InCd2AgO4 (I-42m, #121); SevenNet-0+D3(BJ) (machine-learned potential); formation energy: -0.97 eV per atom
ScSb3Se2Te4 (R3m, #160); HSE06; calculated smallest direct gap: 0.476 eV
TiHfBS (P-3m1, #164); r2SCAN; resistivity from phonons at 300 K (in the basal plane): 20.20 μΩ cm; resistivity from phonons at 300 K (along c): 143.2 μΩ cm; electron-phonon coupling constant λ: 0.378; electrons' mean free path at 300 K: 5.266 nm
SnGe2C2 (Imm2); LDA; formation energy: 1.13 eV per atom
CdHgZn3Te5 (Imm2); r2SCAN; mean electron effective mass: 0.08 electron masses
In2Ir (C2/m, #12); PBEsol; calculated band gap: 0.00 eV
SrGeCl6 (Fm-3m, #225); r2SCAN; lowest optical phonon at the zone centre (negative if imaginary): -52.48 cm⁻¹; mean electronic relative permittivity: 2.590; long-wavelength refractive index (mean over directions): 1.609; birefringence (extraordinary less ordinary index): 0.000
Cs3PS3 (R3m, #160), ε_[1-100] = +1.5%, uniaxial; PBEsol; calculated band gap: 2.32 eV
SnAu (P6/mmm, #191); MACE-MPA-0 (machine-learned potential) (remark: doubtful: it relaxed to a cell whose proportions differ from the given one's by over 8%); volume: 24.9 Å³ per atom [expt.: SnAu (P63/mmc): volume = 22.35 Å³/atom (diffraction)]
ZrBa2GeO6 (P4/mmm, #123); PBEsol; mean electron effective mass: 0.31 electron masses
SiGe3N4O2 (P1, #1); PBEsol; shear modulus (Hill average): 67.05 GPa; Young's modulus (Hill average): 160.4 GPa; highest zone-centre vibration of the computed cell: 974.5 cm⁻¹; energy of mixing from Si2N2O and Ge2N2O in the Cmc21 structure: 1.601 meV/atom; Poisson's ratio (Hill average): 0.196; longitudinal speed of sound in a polycrystal: 6.535 km/s
GaIrZr4 (I422, #97); r2SCAN; resistivity from phonons at 300 K (in the basal plane): 284.5 μΩ cm; resistivity from phonons at 300 K (along c): 48.86 μΩ cm; electron-phonon coupling constant λ: 0.797; electrons' mean free path at 300 K: 1.794 nm
Pt2RbKCs2C4 (Cm, #8); LAK (remark: doubtful: it includes the strain energy of another functional's geometry); formation energy: -0.31 eV per atom
Ga4SiGeSe2 (I-4); PBEsol; hole mass (harmonic mean over directions): 0.128 m_e; shear modulus (Hill average): 33.29 GPa; Young's modulus (Hill average): 84.21 GPa; highest zone-centre vibration of the computed cell: 385.3 cm⁻¹; energy of mixing from Ga2SiSe and Ga2GeSe in the I-42d structure: 0.423 meV/atom; Poisson's ratio (Hill average): 0.265
Pt4Cu (I4/m); PBEsol; density of states within about 0.2 eV of the Fermi level: 1.260 states/eV per atom; shear modulus (Hill average): 71.84 GPa; Young's modulus (Hill average): 197.6 GPa; elastic constant C11: 338.6 GPa; elastic constant C12: 216.3 GPa; elastic constant C13: 237.3 GPa
SnIn2CdO6 (R-3, #148); r2SCAN (remark: without LO-TO splitting); highest zone-center phonon frequency: 663 cm⁻¹